With TPSSh, we obtain for CaLa2Se4 (P2/m) a calculated widest gap near the Fermi level of 1.911 eV and a calculated gap between filled and empty levels of 1.911 eV.
Calculations on Rb6Ag3Cr3SeCl17 (P1) with DFT-r2SCAN (remark: doubtful) yield a calculated widest gap near the Fermi level of 0.521 eV and a calculated gap between filled and empty levels of 0.521 eV.
Calculations on Hf3VO8 (C2/m) with DFT-HSE06 (remark: doubtful) yield a calculated widest gap near the Fermi level of 2.756 eV.
Calculations on NiSO4 (Cmcm) with DFT-HSE06 (remark: not the ground state) yield a calculated widest gap near the Fermi level of 4.755 eV, a calculated gap between filled and empty levels of 4.755 eV and a largest spin moment on one atom of 1.781 μB. In the lab, NiSO4 (Cmcm) shows an ordered moment of 2.1 μB (orthorhombic, for Ni, 4.2 K).
With HSE12s, we obtain for a neutral Zn vacancy (site 1 of 3) in Cd2Zn3SSe4 (R3m) (30-atom cell) (remark: doubtful: the moment doesn't fit the electron count, so bands are partly filled on this k-mesh) a calculated widest gap near the Fermi level of 1.647 eV, a calculated gap between filled and empty levels of 0.000 eV, a net spin moment of the cell of 1 μB and a largest spin moment on one atom of 0.390 μB.
Calculations on a neutral O monovacancy in Ba2ZnO2Cl2 (C2/m) (28 atoms/cell) with DFT-PBEsol yield a calculated widest gap near the Fermi level of 2.289 eV and a calculated gap between filled and empty levels of 2.289 eV.
Calculations on S on the O site (site 2 of 2) in Ca3WO6 (R-3) (1-in-24 replacement) with DFT-HSE06 yield a calculated widest gap near the Fermi level of 3.833 eV and a calculated gap between filled and empty levels of 3.833 eV. In experiments on undoped Ca3WO6 (P21/c), the band gap is 3.6 eV (powder, diffuse reflectance).
With DFT-PBEsol, we obtain for La2NbO5 (I4/m) a calculated widest gap near the Fermi level of 1.574 eV and a calculated gap between filled and empty levels of 1.574 eV.